DFT results

We ran r2SCAN on Al3Ru4Mo [Fmmm, no. 69] and found that its volume is 13.7 Å³/atom. We ran rev-vdW-DF2 on NbC [Immm] and found that its volume is 11.2 Å³/atom. Experimentally, NbC (Fm-3m) has a volume of 11.16 Å³/atom (diffraction). We ran PBEsol on rock-salt GaTe (uniaxial strain ε = -0.5% along [110]) and found that its volume is 24.3 Å³/atom. As measured, unstrained GaTe (C2/m) has a volume of 29.94 Å³/atom (diffraction). When SrAuAs [P-6m2] (at 0.5 GPa) is calculated with PET-MAD-S 1.6 (machine-learned potential), the volume is 24.6 Å³/atom. We ran r2SCAN+rVV10 on Mo2TiWTe8 [Imm2, no. 44] and found that its volume is 26.1 Å³/atom. We ran r2SCAN on 9R-BaRuO3 [R-3m] and found that its volume is 13.7 Å³/atom. Experiment gives it a volume of 13.78 Å³/atom (diffraction). When Rh3MnHf4 [P4/mmm, no. 123] is calculated with PET-OMAD-S (machine-learned potential), the volume is 16.4 Å³/atom. When Pb5Se5S [C2/m, no. 12] is calculated with MACE-MPA-0 (machine-learned potential), the volume is 29.9 Å³/atom. When Al4Hf2Y [I4/mmm, no. 139] ((001) in-plane biaxial strain of +1.6%) is calculated with MACE-MPA-0 (machine-learned potential), the volume is 20.2 Å³/atom. When ZnHgSeTe [Pmn2_1, no. 31] (uniaxial strain ε = +0.5% along [100]) is calculated with Stillinger-Weber (force field), the volume is 27.8 Å³/atom. We ran PBEsol+D3(BJ) on chalcopyrite-type SnZnP2 ((001) in-plane biaxial strain of +2%) and found that its volume is 22.0 Å³/atom. When ZnCrTa2 [P4/mmm, no. 123] is calculated with MACE-MPA-0 (machine-learned potential), the volume is 15.3 Å³/atom.